Calculated properties

Calculations on Cs₂ZnBr₄ (space group Pnma, orthorhombic) (uniaxial strain ε = +1% along [010]) with r2SCAN meta-GGA yield a unit-cell edge length a of 10.28 angstrom, a b lattice parameter of 7.826 angstrom, a c-axis length of 13.50 angstrom, a D_calc of 3.981 g/cm^3, a mean nearest-neighbour distance of 2.777 angstrom and a shortest Zn nearest-neighbour distance of 2.407 angstrom. Experimentally, Cs2ZnBr4 (Pnma) has a = 10.196, b = 7.77, c = 13.517 Å (diffraction, on the paper's own axes).